DFT results

At the r2SCAN level, RbAuSeTe2 [C2/c, #15] shows an E_form of -0.50 eV/atom.
According to r2SCAN0, Lu2S2Te [Immm, #71] (at the lattice parameters of Sc2S2Te) has a computed bandgap of 2.73 eV.
At the HSE06 level, CuPS [Pnma, #62] (remark: doubtful) shows a computed bandgap of 0.55 eV.
In experiments on unstrained TaS2 (Fmm2), the volume is 35.06 Å³/atom (diffraction). According to rVV10, 4Hb-tantalum disulphide [P63/mmc, #194] ((11-20) in-plane biaxial strain of -0.75%) has a cell volume per atom of 19.5 Å³/atom.
According to EV93, RbCsNa2SeS [Imm2] has an orientationally averaged effective hole mass (harmonic average) of 1.426 m_0.
According to r2SCAN, Ba2SbZnN [P4/mmm, #123] has an E_form of -0.37 eV/atom.
As measured, BaMg2Sb2 (P-3m1) has a volume of 31.92 Å³/atom (diffraction). According to N12, BaMg2Sb2 [P-3m1, #164] has a cell volume per atom of 31.4 Å³/atom.
According to r2SCAN, LiRhSe2 [P-3m1] (remark: doubtful) has an effective mass of electrons of 0.54 m_0.
At the PBEsol level, NbGa [Cmcm, #63] shows a density of states within about 0.2 eV of the Fermi energy of 0.269 states/eV per atom, an average band velocity magnitude at E_F of 4.299 10⁵ m/s, a shear modulus (VRH average) of 81.15 GPa, a polycrystalline Young's modulus (Hill) of 210.2 GPa, an isotropically averaged Drude plasma energy of 3.176 eV and a directionally averaged resistivity–mean free path product of 25.90 10⁻¹⁶ Ω m².
According to PBEsol, PtNi4 [I4/m, #87] (uniaxial [110] strain of -4.5%) has a density of states within about 0.2 eV of the Fermi energy of 1.478 states/eV per atom, a spin polarization P close to the Fermi level of -70.61 %, a highest spin moment of any atom of 0.677 μB, a strain-induced change in total energy of 16.96 meV per atom and a σ (uniaxial, tension positive) of -10.20 GPa.
At the HSE06 level, BaMgSe2 [Cmcm, #63] shows a cell volume per atom of 29.7 Å³/atom.
At the PET-OMat-S (machine-learned potential) level, Cd3SSeTe [Imm2, #44] shows an E_form of -0.56 eV/atom.
According to r2SCAN+rVV10, MnPt8 [I4/mmm, #139] has a density of states within about 0.2 eV of the Fermi energy of 0.930 states/eV per atom, a spin polarization P close to the Fermi level of 15.66 % and a highest spin moment of any atom of 4.098 μB.
At the PBEsol level, AgCuGa2O4 [P-6m2, #187] shows a cell volume per atom of 11.4 Å³/atom.
At the r2SCAN level, L12 Ni3Ge [Pm-3m] (-3% biaxial strain in the (111) plane) shows a cell volume per atom of 10.6 Å³/atom.
According to r2SCAN, Sr2CuO3 (distrontium copper trioxide) [Immm, #71] has a density of states within about 0.2 eV of the Fermi energy of 0.115 states/eV per atom.